DFT results

With DFT (r2SCAN), we obtain for KTP-type potassium titanyl arsenate (on the r2SCAN+rVV10 structure) an electronic permittivity of 3.53.
Calculations on tausonite (STO) with DFT (r2SCAN) yield a lattice constant a of 3.907 Å. In experiments on it, a = 3.904 Å (cubic perovskite, 300 K, X-ray diffraction).
With optB86b-vdW, Reuss's bound, as under hydrostatic pressure, we obtain for BIBO (bismuth triborate) a bulk modulus of 21 GPa. In the lab, it shows a bulk modulus of 38 GPa (high-pressure powder XRD).
Calculations on thallium(I) chloride (Pm-3m) with B3LYP yield an electronic permittivity of 4.22. Experimentally, it has an electronic permittivity of 5.1 (CsCl type, infrared reflectivity oscillator fit).
Calculations on LaOs2 (P63/mmc) with r2SCAN+rVV10 yield a spin moment of Os of 0.00 μB.
With r2SCAN+D3, we obtain for ceria (CeO2) (Fm-3m) a lattice constant a of 5.424 Å. In the lab, it shows a = 5.4 Å (powder X-ray diffraction).
Calculations on half-Heusler TiCoSn with revPBE yield a lattice constant a of 5.989 Å. As measured, it has a = 6.009 Å (diffraction).
Calculations on scheelite-type barium tungstate with RPBE yield an electronic permittivity of 3.22.
Calculations on orthorhombic perovskite NaOsO3 with vdW-DF2 yield an energy of formation of -1.59 eV per atom.
Calculations on tetragonal CsAuCl3 perovskite (I4/mmm) with B3LYP yield a volume of 35.4 Å³ per atom. Experiment gives it a volume of 30.49 Å³/atom (diffraction).
Calculations on Cs2AgBiCl6 double perovskite (Fm-3m) with DFT (r2SCAN) yield an energy of formation of -1.58 eV per atom.
With HSEsol, we obtain for B1 Li1 O3 Sr1 (P21/c) a calculated band gap of 6.23 eV. Experimentally, B1 Li1 O3 Sr1 (P21/c) has an optical gap of 5.81 eV (powder, sol-gel phosphor host, Gd-doped samples studied, diffuse reflectance).